Computed values

Calculations on strontium hexafluoroplumbate(IV) (SrPbF6) in R-3, No. 148 with HSE06 yield a calculated bandgap of 4.93 eV.
Calculations on Ga2AlN2As in P3m1 (on the lattice of Ga2AlN2P) with HSE06 yield a calculated bandgap of 0.00 eV.
With r²SCAN+D3(BJ)+SOC, we obtain for C8H28F6N2O4V2 in P-1, No. 2 (at 2 GPa) a calculated bandgap of 2.12 eV.
With PBEsol, we obtain for SnCdMg2Se4 in C2, No. 5 a calculated bandgap of 0.00 eV.
Calculations on GaNi5P in P4/mmm, No. 123 (+2% biaxial strain in the (100) plane) with HSE06 yield a calculated bandgap of 0.00 eV.
Calculations on ordered Hf0.5Ti0.5Au in C2/m, No. 12 with HISS yield a calculated bandgap of 0.00 eV.
With CAM-B3LYP, we obtain for ordered CdSnP0.5Sb1.5 in C2, No. 5 (+1.2% biaxial strain in the (001) plane) (remark: doubtful: the run may have ended in a false, metastable or unconverged electronic or spin state) a calculated bandgap of 0.16 eV.
Calculations on NbHf2ScO8 in I-4m2, No. 119 (on the lattice of AlHf2NbO8) with HSE06 yield a calculated bandgap of 4.58 eV.
With PBEsol, we obtain for NiPd2CoSi4 in Pm, No. 6 (-2% biaxial strain in the (001) plane) a calculated bandgap of 0.00 eV.
Calculations on C8H4F2O2 in C2/c, No. 15 with r²SCAN+D3(BJ)-ATM yield a calculated bandgap of 3.55 eV.
Calculations on ordered Ca2AlGeAs0.5P0.5 in Pm, No. 6 (on the lattice of Sr4Al2Ge2AsP) with mTASK yield a calculated bandgap of 1.04 eV.
With OFR2, we obtain for vanadium(IV) sulfide (VS2) in P42/mnm, No. 136 a calculated bandgap of 0.00 eV.
Calculations on Zn3BeTeS3 in Amm2, No. 38 with PBEsol0 yield a calculated bandgap of 3.01 eV.
With PBEsol+SOC, we obtain for HgKCl3 in Pm-3m, No. 221 a calculated bandgap of 0.00 eV.
Calculations on ordered Zn0.5Hg0.5S in P21/m, No. 11 (on the lattice of CdHgS2) with LDA yield a calculated bandgap of 0.78 eV.
With HISS+SOC, we obtain for Bi2Fr9Sb in Immm, No. 71 (-0.75% biaxial strain in the (010) plane) a calculated bandgap of 0.00 eV.
Calculations on CoIr2Zr4 in R-3m, No. 166 (+2% biaxial strain in the (0001) plane) with r2SCAN yield a calculated bandgap of 0.00 eV.
Calculations on SnZr2S6 in P-3m1, No. 164 (-1.2% biaxial strain in the (0001) plane) with rev-vdW-DF2 yield a calculated bandgap of 0.76 eV.
Measurements on SnKAs (P63mc) find a band gap of 0.65 eV (powder, diffuse reflectance). With GW (G0W0 from PBEsol), we obtain for SnKAs in P63mc, No. 186 a calculated bandgap of 0.50 eV.
Calculations on ordered NaIn0.5Ga0.5S2 in Amm2, No. 38 with PBEsol yield a calculated bandgap of 1.48 eV.
With HSE06, we obtain for Zn2HgBe2Se5 in R3m, No. 160 (+1.5% uniaxial strain along [11-20], other dimensions held) a calculated bandgap of 1.53 eV.
With r2SCAN, we obtain for Hf6NO in R-3, No. 148 a calculated bandgap of 0.00 eV.
With mBEEF, we obtain for MoBiN2 in R-3m, No. 166 a calculated bandgap of 0.00 eV.
Calculations on Cd4La3 in Immm, No. 71 (on the lattice of La3Ga4) with r²SCAN+rVV10+SOC yield a calculated bandgap of 0.00 eV.